AgP3O8 [C2/m], (110) surface, 12.3 Å film by HISS -> calculated minimum direct band gap 5.303 eV
AgP₂ScSe₆ [P3̄1c], two-dimensional (2D) nanosheet, 1-layer-thick film by HSE06+D3 -> calculated minimum direct band gap 2.750 eV
CdSeTe₄Zn₄ (112̄0) [R3m], 8.6 Å thick layer by DFT (LDA) -> calculated minimum direct band gap 1.721 eV
ordered MoSe₁.₅Te₀.₅ [C2/m], two-dimensional (2D) nanosheet, N = 2 layers by HISS+SOC -> calculated minimum direct band gap 1.708 eV, harmonic mean of the directional hole effective masses 1.227 mₑ [experiment: MoSe1.5Te0.5 (alloy, P63/mmc): optical gap 1.42 eV (1 layer, photoluminescence peak)]
Cl₆Cu₂Sn [R3], two-dimensional (2D) nanosheet, N = 4 layers by HSE06+D3 -> calculated minimum direct band gap 2.232 eV
O₄Sn₃Zn [Amm2], two-dimensional (2D) nanosheet, N = 3 layers by HISS -> calculated minimum direct band gap 2.257 eV, harmonic mean of the directional hole effective masses 1.303 mₑ
CuInTe₂ (copper indium ditelluride) [Pmn2₁], (1 0 0)-oriented surface, 4.4 Å thick layer by hybrid DFT (HSE06) -> calculated minimum direct band gap 1.479 eV [experiment: bulk CuInTe2 (I-42d): band gap 0.96 eV]
BiBr₄Te₂ [P1̄] by SCAN+rVV10 -> calculated minimum direct band gap 1.238 eV
AsRhS [Pmn2₁] by HISS -> calculated minimum direct band gap 2.237 eV
KTaO₃ (potassium tantalum oxide) [R3̄], (112̄0)-oriented surface, 10.9 Å thick layer by TM -> calculated minimum direct band gap 4.351 eV [experiment: bulk KTaO3 (Pm-3m): smallest direct gap 4.35 eV (single crystal, spectroscopic ellipsometry)]
SnO (stannous oxide) [P2₁2₁2₁], (0 1 0)-oriented surface, 5.4 Å thick layer by EV93 -> calculated minimum direct band gap 2.357 eV [experiment: bulk SnO (P4/nmm): smallest direct gap 2.27 eV]
O₆Sb₂U [C2/m], two-dimensional (2D) nanosheet, 1-layer-thick film by HISS -> calculated minimum direct band gap 4.571 eV
Sr₃As₂ (tristrontium diarsenide) [P3̄m1], (0001)-oriented surface, 20.2 Å thick layer by hybrid DFT (HSE06) -> calculated minimum direct band gap 1.676 eV
Ca₂SnTe₃ (112̄0) [P3̄m1], 6.7 Å thick layer by HISS -> calculated minimum direct band gap 0.650 eV
Ba₂Cd₂Cu₂S₅ [C2/m] by BEEF-vdW -> calculated minimum direct band gap 1.206 eV [experiment: band gap 2.21 eV (UV-vis diffuse reflectance)]
As₂SiSr (1 1 0) [I4̄2d], 12.6 Å thick layer by N12-SX -> calculated minimum direct band gap 1.975 eV
CaO₃Sr₂ (101̄0) [P3̄m1], 9.2 Å thick layer by optB86b-vdW -> calculated minimum direct band gap 1.180 eV
Se₂TeY₂ (0 1 0) [Immm], 8.4 Å thick layer by hybrid DFT (HSE06) -> calculated minimum direct band gap 2.547 eV
As₂Ca₂Cd [Cmc2₁] by HSEsol -> calculated minimum direct band gap 1.511 eV [experiment: band gap 1.0 eV (UV/vis absorption)]
LuO₆ScY₂ [P2₁/c] by DFT (PBEsol) -> calculated minimum direct band gap 3.954 eV
laurionite-type BaClHO by vdW-DF-cx -> calculated minimum direct band gap 5.200 eV
CdO [Pm-3n] by hybrid DFT (HSE06) -> calculated minimum direct band gap 1.552 eV [experiment: CdO (rocksalt, Fm-3m): smallest direct gap 2.3 eV (optical band gap)]
Cd₃S₂Se [Fdd2] by hybrid DFT (HSE06) -> calculated minimum direct band gap 1.847 eV
SeSnTe (0 1 0) [Pnma], 8.0 Å thick layer by DFT (PBEsol) -> calculated minimum direct band gap 0.572 eV